Calculated properties

Formula & Space group & System & Method & Remark & WF [eV] & measured \\
\hline
ZrTi2 & #187 & (11-20) surface plane, 11.7 Å thick & r²SCAN & - & 4.31 & - \\
Nb3VC2N2 & #187 & (11-20) surface plane, 3.6 Å thick & PBE & - & 3.39 & - \\
Ba3Al2Si2 & #71 & (010) surface plane, 12.8 Å thick & r²SCAN & - & 3.17 & - \\
CoNiSi2 & #25 & (110) surface plane, 4.3 Å thick & r2SCAN+rVV10 & doubtful & 5.03 & - \\
B2 MgLa & - & (110) surface plane, 14.0 Å thick & PBE & - & 3.25 & - \\
PdPtSTe & R3m & sheet, 2 layers & rev-vdW-DF2 & doubtful & 5.76 & - \\
ZrTiSi2 & #11 & (100) surface plane, 5.1 Å thick & PBEsol & - & 3.82 & - \\
LaNi2Si & #166 & (11-20) surface plane, 4.0 Å thick & PBEsol & - & 3.77 & - \\
TiIrSi2 & #26 & (010) surface plane, 4.6 Å thick & vdW-DF-cx & - & 4.77 & - \\
ZrTiInN & #187 & (11-20) surface plane, 4.8 Å thick & r²SCAN & - & 3.63 & - \\
Nb2VSn & #40 & (010) surface plane, 11.0 Å thick & r²SCAN & - & 4.52 & - \\
krutaite (CuSe2) & - & (001) surface plane, 9.1 Å thick & PBE & - & 5.03 & - \\
YNi2B2C & #139 & (100) surface plane, 5.3 Å thick & PBE+rVV10L & - & 4.13 & - \\
SnZnSe2 & #160 & two-dimensional crystal, 4L & HSE06 & doubtful: the step to a band edge, which was taken from another method's bands, may not hold here & 6.75 & - \\
NiCu2 & #71 & (001) surface plane, 11.2 Å thick & r²SCAN & - & 4.59 & - \\
FeB & #63 & (001) surface plane, 4.4 Å thick & PBEsol & - & 5.08 & FeB (Pnma): work function 3.6 eV \\
Fe & #225 & (001) surface plane, 5.1 Å thick & PBE & doubtful & 4.94 & Fe (Im-3m): work function 4.4 eV ((001) face, approximate value) \\
alpha′-Ag3In & Pm-3m & (111) surface, 9.8 Å film & r2SCAN+SOC & - & 4.39 & - \\
V2RhCoGe2 & Pmn21 & (100) surface, 7.4 Å film & PBEsol & - & 4.68 & - \\
ZrTiSe3Te & #6 & two-dimensional crystal, thickness 1 layer & PBE+D3(BJ) & doubtful & 5.04 & - \\
tetragonal CrB & - & (110) surface plane, 4.1 Å thick & PBEsol & - & 5.14 & CrB (Cmcm): work function 3 eV (thermionic emission) \\
CuNi & #123 & (110) surface plane, 7.0 Å thick & PBE & - & 4.76 & - \\
GaSbTe3 & - & sheet & PBEsol & doubtful & 4.56 & - \\
rhombohedral graphite (C) & - & two-dimensional crystal, thickness 1 layer & r2SCAN+rVV10 & doubtful & 4.28 & C (graphene monolayer, P63/mmc): work function 4.41 eV (monolayer, UPS) \\
Ti2NbN3 & Immm & (001) surface, 9.1 Å film & PBE & - & 3.43 & - \\
Cu & - & (0001) surface slab, film thickness ~8 Å & r²SCAN & - & 4.84 & - \\
PtNiGeSi & Pmn21 & (100) surface, 5.2 Å film & PBEsol & - & 4.63 & - \\
PbCrO4 & Cmmm & (010) surface, 10.1 Å film & PBEsol & - & 5.76 & - \\
Ag & #166 & (0001) surface plane, 14.0 Å thick & PBE+D3 & - & 4.42 & Ag (Fm-3m): work function 4.74 eV \\
Ni2Al5 & #166 & (11-20) surface plane, 5.7 Å thick & r²SCAN & - & 4.34 & - \\
MnCu & R-3m & (10-10) surface, 4.2 Å film & rev-vdW-DF2 & doubtful & 4.65 & - \\
AuBi2 & #225 & (111) surface plane, 16.4 Å thick & PBEsol & - & 4.15 & - \\